crystal	space group	system	theory	result	measured
tetragonal RuCaSr$_2$O$_6$	I4/m, no. 87	-	r2SCAN meta-GGA	a-axis lattice constant 5.679 Å; c 8.399 Å; ρ 5.056 g cm⁻³; mean NN distance 2.079 Å; shortest Ru nearest-neighbour distance 1.897 Å; maximum first-shell Ru–neighbour separation r$_{max}$ 1.948 Å	-
monoclinic InB$_3$NP$_3$	Pm, no. 6	at 3 GPa	r2SCAN meta-GGA	a-axis lattice constant 5.618 Å; unit-cell edge length b 2.654 Å; c 7.380 Å; ρ 4.054 g cm⁻³; mean NN distance 1.872 Å; shortest N nearest-neighbour distance 1.491 Å	-
tetragonal Cu$_2$Pt$_9$Ti	P4/mmm, no. 123	-	r2SCAN meta-GGA	a-axis lattice constant 3.894 Å; c 11.61 Å; ρ 18.20 g cm⁻³; mean NN distance 2.734 Å	-
rhombohedral AgSc$_5$SeS$_7$	R3m, no. 160	-	HSE06 hybrid DFT	a-axis lattice constant 7.651 Å; c 18.66 Å; ρ 3.350 g cm⁻³; mean NN distance 2.513 Å	-
monoclinic Bi$_4$SSe$_5$	C2/m, no. 12	-	r2SCAN meta-GGA	a-axis lattice constant 18.36 Å; unit-cell edge length b 4.164 Å; c 8.242 Å; ρ 6.833 g cm⁻³; mean NN distance 2.766 Å; β (conventional cell) 103.1 °	-
orthorhombic Sn$_2$Gd$_2$Er$_3$P	Amm2, no. 38	-	PBE+U	a-axis lattice constant 6.379 Å; unit-cell edge length b 15.28 Å; c 8.732 Å	-
monoclinic NbMoAs$_3$	C2/m, no. 12	-	r2SCAN meta-GGA	a-axis lattice constant 13.95 Å; unit-cell edge length b 3.304 Å; c 10.05 Å; ρ 7.425 g cm⁻³; mean NN distance 2.527 Å; β (conventional cell) 127.0 °	-
orthorhombic PtCu$_4$Ag$_2$	Imm2, no. 44	+1.2% uniaxial strain along [100]	r2SCAN meta-GGA	a-axis lattice constant 2.795 Å; unit-cell edge length b 3.557 Å; c 19.46 Å; ρ 11.42 g cm⁻³; mean NN distance 2.579 Å; shortest Ag nearest-neighbour distance 2.657 Å	-
orthorhombic SnGe$_3$Te$_4$	Pmmm, no. 47	-	r2SCAN meta-GGA	a-axis lattice constant 4.287 Å; unit-cell edge length b 6.085 Å; c 8.601 Å; ρ 6.269 g cm⁻³; mean NN distance 3.003 Å; shortest Ge nearest-neighbour distance 2.963 Å	-
CuCrO2	P63/mmc	-	DFT (PBEsol)	a-axis lattice constant 2.964 Å; c 11.31 Å; ρ 5.693 g cm⁻³; mean NN distance 1.871 Å; shortest Cr nearest-neighbour distance 1.978 Å; maximum first-shell Cr–neighbour separation r$_{max}$ 1.978 Å	a = 2.974, c = 11.4 Å (diffraction)
Np3Se4	I-43d	-	DFT (PBEsol)	a-axis lattice constant 8.545 Å; ρ 10.93 g cm⁻³; mean NN distance 2.891 Å; shortest Se nearest-neighbour distance 2.891 Å; maximum first-shell Se–neighbour separation r$_{max}$ 3.245 Å	a = 8.826 Å (diffraction)
triclinic C$_{16}$H$_{15}$	P$\bar{1}$, no. 2	at 0.5 GPa	r2SCAN+D3(BJ)	a-axis lattice constant 8.126 Å; unit-cell edge length b 8.228 Å; c 8.816 Å; ρ 1.338 g cm⁻³; mean NN distance 1.158 Å; shortest C nearest-neighbour distance 1.083 Å	C16H15 (P-1): a = 8.157, b = 8.816, c = 9.173 Å (single crystal, 100 K, single-crystal X-ray diffraction, on the paper's own axes)